Simulation summary

With SCAN, we obtain for monoclinic PdMnZr4P2 (Pm, no. 6) a magnetic moment of 0.3 Bohr magnetons per atom. Calculations on cubic Cs2SiH6 (Fm-3m, no. 225) (uniaxial strain ε = -1% along [001]) with HSE yield a calculated E_gap of 3.4 eV. Calculations on cubic CoRhMnGe (F-43m, no. 216) (uniaxial strain ε = -1% along [111]) with GGA-PBEsol yield an atomic orbital magnetic moment (most magnetic element) of 0.021 μB, a strain-induced change in total energy of 1.189 meV atom⁻¹ and a tension-positive uniaxial stress of -3.002 GPa. Calculations on monoclinic LaSr5N4 (C2/m, no. 12) (+0.5% equibiaxial strain in (100)) with GGA-PBEsol yield a cell volume per atom of 24 Å3/atom. With GGA-PBEsol, we obtain for orthorhombic Co2C (Pnnm, no. 58) (uniaxial strain ε = -2.25% along [100]) a strain-induced change in total energy of 3.076 meV atom⁻¹ and a tension-positive uniaxial stress of -4.904 GPa. Calculations on monoclinic ZrHfCu4Se6 (Pm, no. 6) with vdW-DF-cx yield a calculated E_gap of 0.3 eV. With rVV10, we obtain for C10H7F2NO3S (P-1) (remark: doubtful) a reciprocal of the direction-averaged inverse hole effective mass of 5.717 mₑ. Calculations on cubic SnNi2U with HSE yield a calculated E_gap of 0.0 eV. With HSE, we obtain for monoclinic Au2NaK3As2 (Pm, no. 6) (P = 2 GPa) a calculated lowest direct bandgap of 1.515 eV. Calculations on trigonal Fe3Pd2Co3 (P3m1, no. 156) with MACE-MPA-0 (machine-learned potential) yield a lowest ω_opt(Γ) (< 0 if imaginary) of 36.74 cm⁻¹. Calculations on Ca8Ni3Pt (Pm) (-2.4% uniaxial strain along [001]) with r²SCAN yield a cell volume per atom of 29 Å3/atom. Calculations on monoclinic Cu2Cd3Ca2 (C2/m, no. 12) (-1.6% equibiaxial strain in (001)) with GGA-PBEsol yield a cell volume per atom of 21 Å3/atom. Calculations on cubic InNiRhMg (F-43m, no. 216) with GGA-PBEsol yield a cell volume per atom of 15 Å3/atom. Calculations on monoclinic Ga4Te2SeS (Pm, no. 6) with HSE06+D3 yield a calculated lowest direct bandgap of 1.200 eV. With HSE, we obtain for monoclinic NiPt2Fe3 (C2/m, no. 12) a magnetic moment of 1.9 Bohr magnetons per atom. Calculations on tetragonal LaSb2O4Cl (P4/mmm, no. 123) with SevenNet-l3i5 (machine-learned potential) (remark: without LO-TO splitting) yield a maximum zone-center phonon frequency (no LO-TO splitting) of 505 cm⁻¹. With SevenNet-l3i5 (machine-learned potential), we obtain for Hf5MoCo4 (P4/mmm) a VRH shear modulus G of 24.39 GPa, a VRH-averaged elastic modulus E of 69.68 GPa, an elastic stiffness c11 of 212.4 GPa, an elastic stiffness c12 of 140.8 GPa, an elastic stiffness c13 of 140.1 GPa and an elastic stiffness c33 of 200.2 GPa. Calculations on triclinic Ag2CoSb8 (P-1, no. 2) with HSE (remark: doubtful: it includes the strain energy of another functional's geometry) yield a ΔHf of 0.1 eV/atom. Calculations on trigonal Zn5Hg3S5Se3 (P3m1, no. 156) (-1% equibiaxial strain in (0001)) with SOGGA yield a cell volume per atom of 22 Å3/atom. Calculations on cubic NbZnF6 (Fm-3m, no. 225) (-1.5% equibiaxial strain in (001)) with vdW-DF-C09 yield a strain-induced change in total energy of 6.165 meV atom⁻¹ and a mean in-plane stress σ∥ (positive = tensile) of -4.274 GPa. Calculations on hexagonal Ni3Fe6CaAs5 (P63/mmc, no. 194) with GGA-PBE yield a magnetic moment of 0.0 Bohr magnetons per atom. With rSCAN, we obtain for rhombohedral CoPtSi4 (R-3m, no. 166) a mean density of states in a window of roughly ±0.4 eV centred on EF of 0.208 states/eV per atom. Calculations on monoclinic C6H18Si2Te (C2/c, no. 15) with SG4 yield an effective mass of electrons of 0.79 mₑ. Calculations on tetragonal Ru2ScP2 (I4/mmm, no. 139) with LDA (VWN) yield a mean density of states in a window of roughly ±0.2 eV centred on EF of 0.410 states/eV per atom. With PBEsol+U, we obtain for rhombohedral NiPbC2O6 (R-3m, no. 166) (P = 7.5 GPa) a maximum local spin moment of 1.746 μB. Calculations on orthorhombic CdLuCsS3 (Cmcm, no. 63) with GGA-PBEsol yield a reciprocal of the direction-averaged inverse hole effective mass of 0.606 mₑ. Calculations on trigonal Al2In4SbAs5 (P3m1, no. 156) with r²SCAN yield a theoretical density of 5.061 g/cc, a mean nearest-neighbour (NN) spacing of 2.585 Å, a cell parameter a of 4.253 Å, a c of 21.15 Å and an avg. NN distance at the Sb site (4 neighbors) of 2.720 Å. With PET-MAD-S 1.6 (machine-learned potential), we obtain for Ta4Pt5Pd (P4/mmm) a B0 of 220 GPa. Calculations on hexagonal GaInS3 (P61, no. 169) (P = 1.5 GPa) with M08-SO yield a calculated lowest direct bandgap of 5.227 eV. When GaInS3 (P61) at ambient pressure is measured, the band gap is 2.73 eV (imaging spectroscopic ellipsometry). With evGW0@PBEsol, we obtain for orthorhombic Ge2SnSiO8 (Pmmm, no. 47) (uniaxial strain ε = +2% along [001]) a calculated lowest direct bandgap of 3.910 eV. Calculations on trigonal Zr2Sn3SSe9 (P3m1, no. 156) with HSEsol yield a calculated E_gap of 0.9 eV. Calculations on monoclinic C3H6N6O5 (P21/c, no. 14) (P = 1.5 GPa) with r²SCAN+D3(BJ) yield a lowest ω_opt(Γ) (< 0 if imaginary) of 40.11 cm⁻¹.